Simulation summary

| Compound | Space group | Case | Method | Calculated energy gap [eV] | expt. |
|---|---|---|---|---|---|
| Ta4CoSi | I422 | - | DFT-HSE06 | 0.00 | - |
| tetragonal Nb8AlGaGe2 | P422, No. 89 | - | AM05 | 0.00 | - |
| monoclinic CaAs2S3O | Cm, No. 8 | - | DFT-HSE06 | 1.96 | - |
| Na3TaSe4 | I-42m | - | TASK | 3.31 | - |
| rhombohedral Zr3ON | R32, No. 155 | - | MS-B86bl | 0.00 | - |
| trigonal YSc3In2N6 | P3m1, No. 156 | +3% equibiaxial strain in (10-10) | HISS | 1.90 | - |
| rhombohedral Y2AsTe | R-3m, No. 166 | - | DFT-PBEsol | 0.00 | - |
| A15 Nb3Si | - | under biaxial strain of +3% in the (001) plane, other dimensions fixed | MS2 | 0.00 | unstrained Nb3Si (A15, Pm-3n): band gap = 0 eV (a metal, no gap) |
| chalcopyrite CuAlSe2 | I-42d, No. 122 | +1.5% uniaxial strain parallel to [110] | LC-ωPBE | 7.14 | unstrained CuAlSe2 (chalcopyrite, I-42d): band gap = 2.7 eV (direct) |
| ZnAs2 | I4122 | - | M11 | 5.66 | ZnAs2 (P21/c): band gap = 0.92 eV |
| delafossite AgInO2 | - | - | r2SCANh | 1.49 | band gap = 2.1 eV (3-layer polytype, powder, diffuse reflectance) |
| monoclinic In3Al3AsN4Sb | Cm, No. 8 | - | HISS+SOC | 0.00 | - |
| trigonal ordered HgSe0.25Te0.75 | P3m1, No. 156 | cell parameters taken from Hg4STe3 | DFT-HSE06 | 0.00 | - |
| NiRu3Cu8 | P-3m1 | on the lattice of Co3NiCu8 | HSEsol | 0.00 | - |
| Li2TaNbO6 | Amm2 | -0.5% biaxial strain in the (001) plane | revPBE0+SOC | 5.85 | - |
| cubic SnTe | - | +2% equibiaxial strain in (111) | DFT-HSE06 | 0.00 | unstrained SnTe (Fm-3m): band gap = 0.18 eV |